Compound  Symmetry  System  Theory  Remark  Result  experiment
SrCaO<sub>2</sub>  #123  substitutional N on the O site (next to 2 Ca and 4 Sr), 1 in 16  r2SCAN+D3(BJ)-ATM  -  total magnetic moment per cell 1 Bohr magnetons; largest local magnetic moment (spin contribution) 0.813 Bohr magnetons  -
Sb<sub>4</sub>SeTe<sub>5</sub>  -  neutral Sb antisite on the Te site (site 1 of 3) in a sheet, 20-atom cell, from the pure elements  PET-OMAD-S (machine-learned potential)  -  E<sub>form</sub> 0.57 eV  -
NbFeSe<sub>2</sub>  #14  -  rVV10  -  K<sub>0</sub> 45 GPa  -
LiBaP  #194  (11-20) facet, 4.5 Å film  WC  -  VBM depth below vacuum 1.93 eV  -
GdSi  #62  (010) facet, 3.8 Å film  HISS  -  net magnetic moment μ 3.50 μB per atom  -
ZnAl  #129  (100) facet, 9.8 Å film  HSE06  doubtful  work function 4.10 eV  -
Co5InAl4  P4/mmm  (101) surface, 8.4 Å film  GGA-PBEsol  -  net magnetic moment μ 0.23 μB per atom  -
MgPtIn4  I4/mcm  (100) surface, 6.9 Å film  r²SCAN  doubtful  D(E) averaged from about 0.2 eV below to about 0.2 eV above E<sub>F</sub> 0.436 states/eV per atom  -
InGaAl2N4  I-42m  neutral Ga vacancy, 32-atom cell  DD-RSH-CAM  doubtful  calculated largest gap near E<sub>F</sub> 1.170 eV  -
HT-TiPtGe  -  (010) facet, 7.7 Å film  r2SCAN+SOC  -  D(E) averaged from about 0.2 eV below to about 0.2 eV above E<sub>F</sub> 0.732 states/eV per atom  -
Hf<sub>4</sub>FeGa  #124  (110) facet, 9.0 Å film  r²SCAN  -  D(E) averaged from about 0.2 eV below to about 0.2 eV above E<sub>F</sub> 0.782 states/eV per atom  -
Ga<sub>4</sub>AlN<sub>2</sub>P<sub>3</sub>  #160  substitutional Ge on the Ga site (site 3 of 4), 1 in 12  r²SCAN  -  cell length a 3.621 angstrom; c 44.07 angstrom; average distance from the dopant site to its 4 nearest neighbors 2.165 angstrom; volumetric strain based on volume per atom 0.906 %  -
TiS<sub>3</sub>  #11  -  HSE06+D3(BJ)  -  calculated largest gap near E<sub>F</sub> 1.056 eV; calculated highest occupied to lowest unoccupied eigenvalue gap 1.056 eV  band gap 1.3 eV
Y<sub>4</sub>Sc<sub>3</sub>  #139  -  GGA-PBEsol  -  cell length a 3.419 angstrom; c 33.10 angstrom; theoretical density 4.208 g/cm^3; average nearest-neighbor distance 3.312 angstrom; shortest interatomic distance d<sub>min</sub> 3.199 angstrom  -
Ca<sub>3</sub>PCl<sub>3</sub>  #221  -  mBEEF  -  average volume per atom 27.0 Å³ per atom  volume 26.22 Å³/atom (diffraction)
BaBi<sub>4</sub>O<sub>6</sub>Br<sub>2</sub>  #139  -  r2SCAN+D3(BJ)  doubtful  D(E) averaged from about 0.4 eV below to about 0.4 eV above E<sub>F</sub> 0.134 states/eV per atom  -